Relaxed structures from a DFT study of GaN (P63mc) with Ca on 1.39% of the Ga sites (6.1×10²⁰ cm⁻³); periodic array of neutral dopants, at the undoped r2SCAN lattice

They can include metastable forms, forms that only their symmetry keeps from distorting, and reference structures, such as a clean host or a free molecule. Many lattices were held, and may come from another functional.

A doped cell (1 Ca, 71 Ga and 72 N atoms, net moment 0.8 μB), relaxed in r2SCAN on the undoped crystal's lattice:
144
Lattice="0 11.0292 0 -9.5516 5.5146 0 0 0 15.5533" pbc="T T T"
Ga 0 1.838 0.029
N -1.613 4.61 1.925
N -6.345 7.364 1.925
N -3.184 7.353 1.941
N -7.939 10.124 1.925
N -1.594 10.085 1.925
N -6.368 12.867 1.941
N -3.207 12.878 1.925
N -7.958 15.6 1.925
N 0 1.838 2.013
N -4.779 4.597 1.95
N 0 7.349 1.95
N -4.773 10.112 1.95
Ga -3.184 3.677 2.586
Ga 0 3.736 2.562
Ga -7.908 6.404 2.562
Ga -4.768 6.434 2.59
Ga -1.596 6.44 2.59
Ga -6.367 9.191 2.586
Ga -3.187 9.185 2.59
Ga 0 9.19 2.586
Ga -4.783 11.948 2.59
Ga -1.643 11.919 2.562
Ga -7.956 11.955 2.59
Ga -6.364 14.699 2.59
N 0 3.966 4.449
N -7.709 6.289 4.449
N -1.842 11.804 4.449
N -3.174 3.671 4.543
N -4.729 6.421 4.54
N -1.604 6.481 4.54
N -6.378 9.185 4.543
N -3.219 9.157 4.54
N 0 9.202 4.543
N -4.823 11.935 4.54
N -7.947 11.996 4.54
N -6.333 14.671 4.54
Ca 0 1.838 5.095
Ga -4.767 4.591 5.182
Ga -1.605 4.648 5.184
Ga -6.316 7.338 5.184
Ga -3.184 7.353 5.204
Ga 0 7.363 5.182
Ga -4.784 10.105 5.182
Ga -1.63 10.073 5.184
Ga -7.947 10.162 5.184
Ga -6.368 12.867 5.204
Ga -3.235 12.853 5.184
Ga -7.921 15.587 5.184
N -7.955 4.593 7.14
N -4.773 4.594 7.138
N -1.592 4.601 7.14
N -6.363 7.35 7.14
N 0 7.356 7.138
N -7.96 10.115 7.14
N -4.778 10.109 7.138
N -1.597 10.107 7.14
N -3.189 12.865 7.14
N -3.184 7.353 7.152
N -6.368 12.867 7.152
N 0 1.838 7.341
Ga -6.366 3.678 7.784
Ga -3.179 3.674 7.777
Ga 0 3.679 7.811
Ga -7.958 6.433 7.811
Ga -4.776 6.431 7.784
Ga -1.59 6.435 7.784
Ga -6.373 9.188 7.777
Ga -3.186 9.192 7.784
Ga 0 9.197 7.777
Ga -7.962 11.95 7.784
Ga -4.776 11.946 7.784
Ga -1.594 11.947 7.811
N -6.366 3.675 9.735
N -3.182 3.675 9.733
N -4.774 6.433 9.735
N -1.592 6.436 9.735
N -6.37 9.19 9.733
N -3.186 9.19 9.735
N 0 9.193 9.733
N -4.778 11.948 9.735
N -7.959 11.951 9.735
N 0 3.698 9.767
N -7.941 6.423 9.767
N -1.611 11.938 9.767
Ga 0 1.838 10.351
Ga -4.774 4.595 10.367
Ga -1.594 4.6 10.382
Ga -6.363 7.353 10.382
Ga -3.184 7.353 10.367
Ga 0 7.355 10.367
Ga -7.957 10.115 10.382
Ga -4.777 10.109 10.367
Ga -1.595 10.106 10.382
Ga -6.368 12.867 10.367
Ga -3.189 12.867 10.382
Ga -7.957 15.62 10.382
N -3.186 1.839 12.333
N 0 1.838 12.319
N -4.777 4.596 12.317
N -1.593 4.597 12.333
N -6.366 7.354 12.333
N -3.184 7.353 12.319
N 0 7.351 12.317
N -7.958 10.111 12.333
N -4.775 10.111 12.317
N -1.592 10.108 12.333
N -6.368 12.867 12.319
N -7.959 15.623 12.333
Ga -1.587 0.922 12.963
Ga -6.365 3.675 12.957
Ga -3.188 3.679 12.958
Ga 0 3.67 12.963
Ga -7.965 6.437 12.963
Ga -4.773 6.432 12.957
Ga -1.591 6.437 12.957
Ga -6.364 9.193 12.958
Ga -3.187 9.19 12.957
Ga 0 9.186 12.958
Ga -4.778 11.946 12.957
Ga -7.96 11.951 12.957
N -1.588 0.921 14.923
N -6.363 3.674 14.906
N -3.189 3.68 14.904
N 0 3.672 14.923
N -7.963 6.436 14.923
N -4.772 6.431 14.906
N -1.591 6.439 14.906
N -6.362 9.194 14.904
N -3.189 9.189 14.906
N 0 9.185 14.904
N -4.78 11.945 14.906
N -7.96 11.954 14.906
Ga -3.192 1.843 15.537
Ga -1.6 4.6 15.537
Ga -6.359 7.358 15.537
Ga -3.184 7.353 15.547
Ga -7.951 10.115 15.537
Ga -1.592 10.1 15.537
Ga -6.368 12.867 15.547
Ga -7.96 15.615 15.537
Ga -4.777 4.596 15.551
Ga 0 7.351 15.551
Ga -4.774 10.111 15.551
